Computed values

Formula & Symmetry & Case & Theory & Remark & Static k value & measured \\
\hline
Mg2CdZnS4 & P-42m & - & PBEsol & - & 7.9 & - \\
CdGa$_2$O$_4$ (cadmium gallate) & P-42m & (001) plane strained biaxially by +2.4% & r2SCAN+D4 & - & 7.4 & - \\
Ba$_3$In$_2$O$_6$ & I4/mmm & uniaxial [110] strain of +1% & r2SCAN & - & 23.1 & - \\
BiGaO$_3$ & Pcca & uniaxial [001] strain of -2.4% & r2SCAN & - & 26.0 & - \\
Ba$_2$O$_6$PbSn & R3 & - & PBEsol & - & 14.5 & - \\
CdS$_3$SeZn$_3$ & Pmm2 & - & r2SCAN+D3(BJ) & - & 8.9 & - \\
tetragonal strontium hafnate & - & - & r2SCAN & doubtful: two programs disagree under PBEsol & 34.3 & SrHfO3 (orthorhombic perovskite, Pnma): static permittivity 26.2 (300 K, parallel-plate capacitance) \\
Cs$_2$PdS$_2$ & Immm & - & PBEsol & - & 10.0 & - \\
Ca$_2$O$_6$Os & P-3 & - & r2SCAN & - & 31.3 & - \\
C$_4$Ge$_2$HfTi & P3m1 & at the lattice parameters of HfTiSi$_2$C$_4$ & r2SCAN & - & 16.4 & - \\
HI$_2$Rb & I4/mcm & - & r2SCAN+D3(BJ)-ATM & - & 8.2 & - \\
LiC$_2$HO$_2$ & P-1 & - & PBEsol & - & 4.7 & - \\
LiSSeY & R3m & - & LDA & - & 17.8 & - \\
R-niobium(V) oxide & - & +2% strain along [010], no Poisson relaxation & PBEsol & - & 32.4 & unstrained Nb2O5 (amorphous): static permittivity 41.4 (ac value) \\
rutile germania & P4$_2$/mnm & - & r2SCAN & - & 12.9 & static permittivity 14.5 (single crystal, in the basal plane, infrared reflectance) \\
BaSb2Al2O7 & R32 & - & r2SCAN & - & 8.2 & - \\
HfSiO$_4$ (hafnium orthosilicate) & I4$_1$/amd & (001) plane strained biaxially by +1% & r2SCAN & - & 11.8 & unstrained HfSiO4 (I41/amd): static permittivity 9.71 (powder, LCR meter at 1 MHz) \\
Al$_2$CsRbS$_4$ & C2 & uniaxial [010] strain of -3% & PBEsol & - & 8.4 & - \\
Bi$_2$NaO$_6$Ta & R3 & (10-10) plane strained biaxially by -3% & PBEsol & - & 27.1 & - \\
CdLuNO & Pmma & at the lattice parameters of MgLuNO & r2SCAN+D4 & doubtful & 12.3 & - \\
AlPSeZn & R3m & - & PBEsol & - & 10.3 & - \\
CdHgS$_4$Zn$_2$ & I-42m & at the lattice parameters of MgHgZn$_2$S$_4$ & r2SCAN & - & 10.7 & - \\
RbScSe$_2$ & R-3m & - & PBEsol & - & 15.2 & - \\
ordered In$_{0.25}$Ga$_{0.75}$P & Pm & - & PBEsol & doubtful & 12.8 & - \\
GaO$_4$ScZn & R3m & at the lattice parameters of InGaZnO$_4$ & r2SCAN & - & 16.0 & - \\
TlInBr2Cl & P1 & - & r2SCAN & - & 15.7 & - \\
ordered BaS$_{0.25}$Se$_{0.75}$ & Cmmm & ε$_{biax}$ = +2.4% in the (100) plane, all other strains zero & r2SCAN & - & 14.3 & - \\
Br$_3$PSr$_3$ & Pm-3m & - & PBEsol & - & 11.2 & - \\
LuO$_2$SSc & P4mm & - & PBEsol & - & 15.1 & - \\
K$_2$Se$_4$TlV & I-42m & pressure: 1 GPa & r2SCAN & - & 12.9 & - \\
CaO$_3$ & Aea2 & (001) plane strained biaxially by +0.5% & PBEsol & - & 9.7 & - \\
Al$_2$SSe$_2$ & Cc & (010) plane strained biaxially by +2% & r2SCAN & - & 8.0 & - \\